DFT results

Compound; Symmetry; Case; Method; Remark; Result; measured
SrSi2; P6/mmm; using the SrGa2 cell parameters; GGA-PBEsol; -; "density of states within about 0.2 eV of the Fermi energy 0.606 states/eV per atom; Fermi-surface average of vF 6.251 10⁵ m/s; ħω_p (directional average) 5.546 eV; ab-plane unscreened plasma frequency 6.394 eV; intraband plasma energy for polarisation parallel to the c axis 3.242 eV; orientation-averaged ρλ product 11.91 10⁻¹⁶ Ω m²"; -
antifluorite Mg2Sn; -; (001) in-plane biaxial strain of +3%, no out-of-plane cell relaxation; GGA-PBEsol; -; "density of states within about 0.2 eV of the Fermi energy 0.103 states/eV per atom; E(ε) − E(0) 13.82 meV/atom; average in-plane stress (tensile positive) 2.673 GPa"; -
RuTl2; Fddd; -; GGA-PBEsol; doubtful; density of states within about 0.2 eV of the Fermi energy 0.184 states/eV per atom; -
bcc Na; -; biaxially strained by +0.5% in the (110) plane; rVV10; -; "density of states within about 0.2 eV of the Fermi energy 0.443 states/eV per atom; Fermi-surface average of vF 10.90 10⁵ m/s; ħω_p (directional average) 6.154 eV; orientation-averaged ρλ product 13.64 10⁻¹⁶ Ω m²"; unstrained Na (Im-3m): plasma energy = 5.91 eV (from optical plasma edge, core polarisation neglected)
RhNiAg2; P4/mmm; -; r²SCAN; -; "density of states within about 0.2 eV of the Fermi energy 1.008 states/eV per atom; Fermi-surface average of vF 3.417 10⁵ m/s; spin polarization near the Fermi level -64.79 %; maximum local spin moment 0.926 Bohr magnetons"; -
HfWNb2N4; P-6m2; -; LDA; -; density of states within about 0.2 eV of the Fermi energy 0.345 states/eV per atom; -
kotulskite (PdTe); -; uniaxial [0001] strain of -3.6%; r²SCAN; -; "density of states within about 0.2 eV of the Fermi energy 0.485 states/eV per atom; Fermi-surface average of vF 6.168 10⁵ m/s; ħω_p (directional average) 6.092 eV; ab-plane unscreened plasma frequency 5.591 eV; intraband plasma energy for polarisation parallel to the c axis 6.987 eV; orientation-averaged ρλ product 9.365 10⁻¹⁶ Ω m²"; -
face-centered cubic Ir; -; -; GGA-PBE; -; "density of states within about 0.2 eV of the Fermi energy 0.966 states/eV per atom; Fermi-surface average of vF 7.551 10⁵ m/s; G_VRH 219.4 GPa; E_Hill 544.4 GPa; elastic constant C11 584.5 GPa; elastic constant C12 232.1 GPa"; shear modulus = 221 GPa (fcc), Young's modulus = 517 GPa (fcc, 293 K, static), C11 = 600 GPa (fcc, single crystal, 298 K), C12 = 252 GPa (0 K)